First-principles data

With r2SCANh, we obtain for HfBaN₂ [P4/nmm, no. 129] a calculated band gap of 2.3 eV. Experimentally, it has a band gap of 2.17 eV (polycrystal, optical absorption edge).
With HSE06, we obtain for MoTaAgS₄ [P2/m, no. 10] a calculated band gap of 0.1 eV.
With HSE06, we obtain for SrBiGeOHSe₃ [C2/m, no. 12] a calculated band gap of 1.3 eV.
With HSE06, we obtain for FeHo₇I₁₂ [R-3, no. 148] (remark: 4f levels left out) a calculated band gap of 0.5 eV.
With HSE06+D3, we obtain for cesium germanium bromide [Cmc2₁, no. 36] a calculated band gap of 1.4 eV.
With HSE06, we obtain for W₄SbAs₂Se₈ [P-1, no. 2] a calculated band gap of 1.2 eV.
With r2SCAN+rVV10, we obtain for ordered Cd₀.₂₅Zn₀.₇₅Se [I-42m, no. 121] a calculated band gap of 1.6 eV. Experiment gives Cd0.25Zn0.75Se (alloy, F-43m) a band gap of 2.46 eV (film, 15 K, photoluminescence).
With r2SCANh, we obtain for SrBa₂As₂ [P2₁/c, no. 14] a calculated band gap of 1.6 eV.